Computed values

Crystal & Symmetry & System & Method & Remark & Result & observed \\
\hline
BaSrPt2Ge6 & Amm2 & -1.5% uniaxial strain along [001] & r2SCAN & - & volume 21 Å³ per atom & - \\
CdSnSe$_2$ & #123 & keeping the CdHgSe$_2$ lattice & LDA (VWN) & - & calculated band gap 0.0 eV & - \\
Ga$_2$AlN$_2$P & #44 & - & r2SCAN & - & hole mass (harmonic mean over directions) 0.444 m_e & - \\
BaCa$_3$S$_4$ & #65 & - & PBEsol & - & formation energy -2.2 eV per atom & - \\
8H-SiC & - & -3% strain applied along the [1$\bar{1}$00] axis & PBEsol & - & static dielectric constant 11 & unstrained SiC (4H, P63mc): static permittivity = 10 (300 K) \\
Nb3WS8 & R3m & - & rVV10 & - & elastic constant C33 55.63 GPa; elastic constant C44 10.48 GPa; Poisson's ratio (Hill average) 0.268 & - \\
SrPtSb$_2$ & #65 & - & HISS & without LO-TO splitting & highest zone-center phonon frequency 196 cm⁻¹ & - \\
Mn$_2$NiPt$_9$ & #164 & under biaxial strain of +1.6% in the (0001) plane & WC & - & net magnetic moment 0.8 μB per atom & - \\
Al$_4$CO$_4$ & #36 & [001] axis strained by +2.25%, remaining dimensions unchanged & HSE06 & - & calculated smallest direct gap 5.125 eV; energy relative to the unstrained cell 4.292 meV/atom; uniaxial stress, positive in tension 4.926 GPa & - \\
Zn$_2$InNO$_2$ & #36 & - & HSE06 & - & density 6.151 g/cm³; mean distance to the nearest neighbour 2.006 Å; lattice constant a 10.11 Å; lattice constant b 5.786 Å; lattice constant c 5.381 Å; mean distance from the In site to its 4 nearest neighbours 2.113 Å & - \\
Mn$_2$CoGe & #216 & +1.5% strain applied along the [001] axis & CHGNet 0.3.0 (machine-learned potential) & without LO-TO splitting & highest zone-center phonon frequency 158 cm⁻¹ & - \\
SrCdSi & P63/mmc & - & r2SCAN & without LO-TO splitting & highest zone-center phonon frequency 275 cm⁻¹ & - \\
Sc$_2$GeSe & #166 & - & SCAN & - & calculated band gap 0.0 eV & - \\
B$_2$AlP$_2$As & #119 & - & r2SCAN & - & density 3.400 g/cm³; mean distance to the nearest neighbour 2.090 Å; lattice constant a 3.451 Å; lattice constant c 15.21 Å; mean distance from the B site to its 4 nearest neighbours 2.067 Å & - \\
LaHfTaO$_6$ & #102 & - & r²SCAN+D3(BJ)-ATM & - & hole mass (harmonic mean over directions) 4.536 m_e & - \\
Y$_2$FeZnO$_6$ & #148 & keeping the La$_2$FeZnO$_6$ lattice & PBEsol+SOC & - & net magnetic moment 0.2 μB per atom & - \\
SrS$_2$ & #71 & - & LC-ωPBE & - & calculated smallest direct gap 8.202 eV & - \\
Li$_8$Al & #139 & keeping the Ag$_8$Al lattice & r²SCAN+rVV10 & doubtful & density of states within about 0.2 eV of the Fermi level 0.350 states/eV per atom & - \\
Ta$_2$Nb$_2$Co$_4$Si$_3$Ge & #121 & - & mBJ & doubtful & hole mass (harmonic mean over directions) 0.586 m_e & - \\
KGaSiS$_4$ & #82 & - & PBEsol & - & bulk modulus 25 GPa & - \\
BaMg$_2$P$_2$ & #139 & - & PBEsol+D3(BJ) & - & calculated band gap 0.6 eV & - \\
Cu$_3$Sn & #194 & under biaxial strain of +2% in the (0001) plane & r2SCAN & - & calculated band gap 0.0 eV & unstrained Cu3Sn (Cmcm): band gap = 0 eV (metallic, no gap) \\
ZnSnSSe & #166 & - & PET-MAD-S 1.6 (machine-learned potential) & - & lowest optical phonon at the zone centre (negative if imaginary) -67.49 cm⁻¹ & - \\
Sc2Cu2S2TeSe & Cm & - & N12 & - & volume 20 Å³ per atom & - \\